Computed values

With r2SCAN+D4, we obtain for BiTeI (bismuth telluride iodide) (P3m1) a formation energy per atom of -0.42 eV atom⁻¹. In experiments on it, the formation enthalpy is -82.58 kJ/mol (298 K, EMF data of Aliev and Babanly 2008). With HSE06 hybrid DFT, we obtain for BiAsO4 (P21/c) a computed energy gap of 4.81 eV. Calculations on MgTa2S4 (P-3m1) with r2SCAN+rVV10 yield a net spin moment of 0.00 μB per atom. With derived from AMSET without the carriers' screening of phonons (r2SCAN's bands fitted to HSE06's, with spin-orbit coupling), and from the phonons' Boltzmann equation (r2SCAN+rVV10), we obtain for RhTe6Cl3 (R-3c) a dimensionless figure of merit at 600 K, optimized over hole concentration, with the phonon thermal conductivity scaled from 300 K of 0.292. Calculations on ErAgTe2 (P-42_1m) with r2SCAN+rVV10 yield an atomic volume of 28.6 A^3/atom. Calculations on NaCaSiO3(OH) (P21) with r2SCANh (remark: without LO-TO splitting) yield a top zone-centre optical mode of 2628 cm⁻¹. With r2SCAN meta-GGA, we obtain for La4Zn2O (I4/mmm) a phonon-limited resistivity at room temperature along the most conductive direction (r2SCAN) of 50.89 μΩ cm, a ρ_max/ρ_min over crystal directions in r2SCAN of 1.12, an electrical resistivity due to phonon scattering at 77 K, calculated with Ziman's formula and the r2SCAN functional of 10.48 μΩ cm, a phonon-limited (1/ρ)(dρ/dT) at room temperature from r2SCAN of 0.349 % per K, a r2SCAN Drude scattering time τ at room temperature of 15.9 fs and a r2SCAN plasma frequency of 2.42 eV. Calculations on KAg2SbS4 (I-42m) with BSE on r2SCAN yield a S K-edge XLD of 0.07 Mb and a BSE core-exciton binding energy of the first S K-edge peak of 1.0 eV. Calculations on Sr5Ta2O10 (P2_1) with r2SCANh yield a formation energy per atom of -3.20 eV atom⁻¹. Calculations on zinc-blende cadmium telluride with r2SCAN meta-GGA yield a formation energy per atom of -0.57 eV atom⁻¹. In the lab, it shows a formation enthalpy of -22.1 kcal/mol, or -0.479 eV/atom (zincblende). Calculations on orthorhombic perovskite CaCrO3 with r2SCAN+U yield a maximum magnetic moment on an individual atom of 1.63 μB, a magnetization of 0.00 T and an energy of the lowest non-ferromagnetic order relative to the ferromagnetic state of -16 meV per magnetic atom. As measured, CaCrO3 (Pnma) has an ordered moment of 1.38 μB (orthorhombic GdFeO3-type perovskite, powder, for Cr, 1.8 K, zero-field muon spin rotation). Calculations on Sc5CN4 (I4/m) with r2SCAN meta-GGA yield a transport spin polarisation P_t (negative for minority spin) of 0.00 %, a smallest principal plasma frequency of 2.71 eV, a maximum directional plasma frequency ω_p,max of 4.32 eV, a product of bulk resistivity and electron mean free path of 20.1 10⁻¹⁶ Ω m², a ρ × λ (best axis) of 11.6 10⁻¹⁶ Ω m² and a highest ρλ among the transport axes of 31.9 10⁻¹⁶ Ω m². With r2SCAN meta-GGA, we obtain for LiScSi2 (Pnma) a net spin moment of 0.00 μB per atom. With r2SCAN, from the optical spectrum, we obtain for SmAuGa3 (I4mm) an intraband plasma energy ħω_p of 4.42 eV. With r2SCAN meta-GGA, we obtain for LaMgGaO4 (Pnma) an electronic contribution to the dielectric constant from r2SCAN of 3.51. With the RPA on formation and cohesion (on r2SCAN's orbitals), we obtain for CaCoC (P42/mmc) (remark: from ferromagnetic hcp Co) a formation energy from exact exchange plus RPA correlation (EXX+RPA) of 0.17 eV atom⁻¹.